| Compound | Space group | System | measured | Theory | Remark | Volume [Å³ per atom] |
|---|---|---|---|---|---|---|
| SrYAgS$_{3}$ | Cmcm | - | - | r2SCAN meta-GGA | - | 23 |
| PdNi5 | P-6m2 | - | - | PET-OMat-S (machine-learned potential) | - | 12 |
| CsCaLaI$_{6}$ | P312 | - | - | vdW-DF3-opt1 | doubtful: it relaxed to a cell whose proportions differ from the given one's by over 8% | 49 |
| Ba3SrTa2O9 | P-3m1 | +1.2% biaxial strain in the (10-10) plane | unstrained Ba3SrTa2O9 (P63/mmc): volume = 16.34 Å³/atom (diffraction) | r2SCAN meta-GGA | - | 16 |